DFT results

Cu$_{4}$O$_{3}$ (space group No. 141), uniaxial [100] strain of -1.5%
functional: DFT-r2SCAN
V/N: 11.8 Å³ per atom
observed: unstrained Cu4O3 (I41/amd): volume = 12.09 Å³/atom (diffraction)

Br$_{3}$Cd$_{3}$Sb (space group No. 6), keeping the Cd$_{3}$SbI$_{3}$ lattice
functional: B3LYP
computed direct band gap: 1.534 eV

scandium pyrosilicate (space group No. 14)
functional: DD-r2SCANH
computed direct band gap: 8.298 eV

FeMn$_{4}$Ni$_{4}$Pt (space group No. 99), biaxially strained by +1.6% in the (001) plane
functional: PBEsol+SOC
near-Fermi-level density of states (DOS, window half-width ≈ 0.2 eV): 0.833 states/eV per atom
largest local spin magnetic moment μ$_{spin}$: 3.444 μB
largest magnitude of the atomic orbital moment μ$_{L}$: 0.070 μB

MgMnF6 (space group Fm-3m), spins parallel
functional: optPBE-vdW
largest local spin magnetic moment μ$_{spin}$: 2.636 μB

AsW (space group No. 63)
functional: DFT-r2SCAN
E$_{f}$: 0.18 eV/atom

Cs$_{2}$HfNa$_{2}$Te$_{4}$ (space group No. 21)
functional: DFT-HSE06
unit-cell parameter a: 7.300 Å
b-axis length: 15.38 Å
length of lattice vector c: 7.254 Å
ρ: 4.080 g/cc
average nearest-neighbor distance: 3.092 Å

MgMn2PbO6 (space group R3)
functional: DFT-PBEsol
E$_{f}$: -1.77 eV/atom